First-principles data

Q: What does r2SCAN+U give for orthorhombic NaMnPd2O6 in No. 63 (remark: the magnetic order is undecided)?
A: The max. atomic moment is 3.38 Bohr magnetons, the μ_0M_s is 0.00 T and the energy change from FM to the most stable non-FM ordering is 0.0 meV per magnetic atom.

Q: What does r2SCAN meta-GGA give for tetragonal FeRuO4 in No. 109?
A: The max. atomic moment is 3.62 Bohr magnetons and the μ_0M_s is 0.00 T.

Q: What does r2SCAN+D3 give for monoclinic EuTeS3 in No. 11?
A: The max. atomic moment is 6.76 Bohr magnetons, the μ_0M_s is 0.64 T, the abs(P(E_F)) is 74 % and the energy change from FM to the most stable non-FM ordering is 2 meV per magnetic atom.

Task: estimate the DFT (PBE) result for tetragonal Zr2FeCoSb2 in No. 122.
Answer: max. atomic moment 1.12 Bohr magnetons, μ_0M_s 0.10 T, abs(P(E_F)) 99 % and energy change from FM to the most stable non-FM ordering 12 meV per magnetic atom

Q: What does r2SCAN meta-GGA give for orthorhombic CrGeVAsO8 in No. 44?
A: The max. atomic moment is 2.28 Bohr magnetons, the μ_0M_s is 0.00 T and the energy change from FM to the most stable non-FM ordering is -1.9 meV per magnetic atom.

Task: estimate the r2SCAN+rVV10 result for La5Pb3I in P63/mcm.
Answer: max. atomic moment 0.35 Bohr magnetons, μ_0M_s 0.08 T, abs(P(E_F)) 93 % and energy change from FM to the most stable non-FM ordering 28 meV per magnetic atom

Task: estimate the r2SCAN meta-GGA result for La2CuNiO5 in C2/c.
Answer: max. atomic moment 1.44 Bohr magnetons, μ_0M_s 0.00 T and energy change from FM to the most stable non-FM ordering -27 meV per magnetic atom

Q: What does DFT (PBEsol) give for tetragonal ZrFe4As2 in No. 136?
A: The max. atomic moment is 1.45 Bohr magnetons, the μ_0M_s is 0.73 T, the abs(P(E_F)) is 15 % and the energy change from FM to the most stable non-FM ordering is 30 meV per magnetic atom.

Q: What does r2SCAN+U give for rhombohedral Mn3WO6 in No. 148?
A: The max. atomic moment is 4.14 Bohr magnetons, the μ_0M_s is 0.00 T and the energy change from FM to the most stable non-FM ordering is -13 meV per magnetic atom.
Experimentally, Mn3WO6 (Ni3TeO6-type, R3) has an ordered moment of 4.2 μB (for Mn, 5 K, neutron powder diffraction).

Task: estimate the r2SCAN+rVV10 result for Co2(AsO4)F in I41/amd.
Answer: max. atomic moment 2.56 Bohr magnetons, μ_0M_s 0.00 T and energy change from FM to the most stable non-FM ordering -17 meV per magnetic atom

Task: estimate the r2SCAN meta-GGA result for NaLiMn2F6 in Pc.
Answer: max. atomic moment 4.20 Bohr magnetons, μ_0M_s 0.00 T and energy change from FM to the most stable non-FM ordering -29.8 meV per magnetic atom

Task: estimate the r2SCAN+U result for monoclinic Cd2Mn3O8 in No. 12 (remark: the magnetic order is undecided).
Answer: max. atomic moment 2.67 Bohr magnetons, μ_0M_s 0.72 T and energy change from FM to the most stable non-FM ordering 0.0 meV per magnetic atom

Q: What does r2SCAN meta-GGA give for Cs2KOsO6 in Imm2 (remark: the magnetic order is undecided)?
A: The max. atomic moment is 0.50 Bohr magnetons, the μ_0M_s is 0.06 T and the energy change from FM to the most stable non-FM ordering is 0.0 meV per magnetic atom.

Task: estimate the r2SCAN meta-GGA result for MnCuAl5 in Cmc21 (remark: the magnetic order is undecided).
Answer: max. atomic moment 1.83 Bohr magnetons, μ_0M_s 0.19 T, abs(P(E_F)) 36 % and energy change from FM to the most stable non-FM ordering 4 meV per magnetic atom

Task: estimate the r2SCAN meta-GGA result for Y4Co3Al5 in P-6m2.
Answer: max. atomic moment 1.73 Bohr magnetons, μ_0M_s 0.00 T, abs(P(E_F)) 0.0 % and energy change from FM to the most stable non-FM ordering -5 meV per magnetic atom

Task: estimate the DFT (PBE) result for hexagonal CrNiAs in No. 189.
Answer: max. atomic moment 2.80 Bohr magnetons, μ_0M_s 0.86 T, abs(P(E_F)) 52 % and energy change from FM to the most stable non-FM ordering 32 meV per magnetic atom
Experimentally, CrNiAs (P-62m) has an ordered moment of 1.25 μB (powder, for Cr, neutron diffraction) and a net moment of 0.37 μB/atom (at 4.2 K, from magnetisation, by an Arrott plot, on a polycrystal).

Task: estimate the r2SCAN meta-GGA result for triclinic BaFe3GaS7 in No. 1.
Answer: max. atomic moment 3.49 Bohr magnetons, μ_0M_s 0.21 T and energy change from FM to the most stable non-FM ordering -365 meV per magnetic atom

Q: What does r2SCAN meta-GGA give for tetragonal Cu3NiS4 in No. 121 (remark: the magnetic order is undecided)?
A: The max. atomic moment is 1.04 Bohr magnetons, the μ_0M_s is 0.13 T, the abs(P(E_F)) is 7 % and the energy change from FM to the most stable non-FM ordering is 4 meV per magnetic atom.

Task: estimate the r2SCAN meta-GGA result for orthorhombic CaYRu2O6 in No. 44.
Answer: max. atomic moment 0.88 Bohr magnetons, μ_0M_s 0.30 T, abs(P(E_F)) 100 % and energy change from FM to the most stable non-FM ordering 23 meV per magnetic atom

Q: What does r2SCAN+U+rVV10 give for Ni(OH)2 in Cm?
A: The max. atomic moment is 1.69 Bohr magnetons, the μ_0M_s is 0.00 T and the energy change from FM to the most stable non-FM ordering is -20 meV per magnetic atom.
Measurements on Ni(OH)2 (beta, brucite type, P-3m1) find an ordered moment of 2 μB (powder, for Ni, neutron diffraction).

Task: estimate the r2SCAN meta-GGA result for Sc2MnFe2Co in C2/m.
Answer: max. atomic moment 3.15 Bohr magnetons, μ_0M_s 0.94 T, abs(P(E_F)) 39 % and energy change from FM to the most stable non-FM ordering 58 meV per magnetic atom

Q: What does r2SCAN+U give for orthorhombic CoMnFeO4 in No. 62?
A: The max. atomic moment is 3.92 Bohr magnetons, the μ_0M_s is 0.93 T and the energy change from FM to the most stable non-FM ordering is -79 meV per magnetic atom.

Q: What does r2SCAN+rVV10 give for orthorhombic cupric nitrate (Cu(NO3)2) in No. 64?
A: The max. atomic moment is 0.64 Bohr magnetons, the μ_0M_s is 0.00 T and the energy change from FM to the most stable non-FM ordering is -38 meV per magnetic atom.

Q: What does r2SCAN+U give for monoclinic LiMn4O8 in No. 6?
A: The max. atomic moment is 3.26 Bohr magnetons, the μ_0M_s is 0.00 T and the energy change from FM to the most stable non-FM ordering is -3.2 meV per magnetic atom.

Q: What does r2SCAN meta-GGA give for triclinic La2MgCrO6 in No. 2?
A: The max. atomic moment is 1.62 Bohr magnetons, the μ_0M_s is 0.00 T and the energy change from FM to the most stable non-FM ordering is -4 meV per magnetic atom.

Q: What does r2SCAN+U give for orthorhombic Cs2Co2O5 in No. 36?
A: The max. atomic moment is 2.79 Bohr magnetons, the μ_0M_s is 0.00 T and the energy change from FM to the most stable non-FM ordering is -276 meV per magnetic atom.

Q: What does r2SCAN+rVV10 give for wurtzite cobalt monoxide in No. 186?
A: The max. atomic moment is 2.30 Bohr magnetons, the μ_0M_s is 0.00 T and the energy change from FM to the most stable non-FM ordering is -91 meV per magnetic atom.
When CoO (rock salt, Fm-3m) is measured, the ordered moment is 3.8 μB (for Co).

Task: estimate the r2SCAN meta-GGA result for U5ON3 in P21/m (remark: the magnetic order is undecided).
Answer: max. atomic moment 1.82 Bohr magnetons, μ_0M_s 0.00 T, abs(P(E_F)) 0.0 % and energy change from FM to the most stable non-FM ordering -8 meV per magnetic atom

Q: What does r2SCAN+rVV10 give for tetragonal Rb2MnBr5 in No. 123?
A: The max. atomic moment is 3.76 Bohr magnetons, the μ_0M_s is 0.00 T and the energy change from FM to the most stable non-FM ordering is -21 meV per magnetic atom.

Task: estimate the r2SCAN meta-GGA result for rhombohedral NaOsO3 in No. 148.
Answer: max. atomic moment 1.18 Bohr magnetons and μ_0M_s 0.00 T
As measured, NaOsO3 (Pnma) has an ordered moment of 1 μB (for Os, by neutrons and x-rays).

Q: What does r2SCAN+U give for trigonal NaMnWBr6 in No. 149?
A: The max. atomic moment is 4.58 Bohr magnetons, the μ_0M_s is 0.00 T and the energy change from FM to the most stable non-FM ordering is -1 meV per magnetic atom.

Q: What does DFT (PBE) give for orthorhombic erbium orthochromite (ErCrO3) in No. 62 (remark: 4f moments left out)?
A: The max. atomic moment is 2.25 Bohr magnetons, the μ_0M_s is 0.00 T and the energy change from FM to the most stable non-FM ordering is -38 meV per magnetic atom.
As measured, ErCrO3 (Pnma) has an ordered moment of 5.2 μB (orthorhombic perovskite, for Er, neutron diffraction).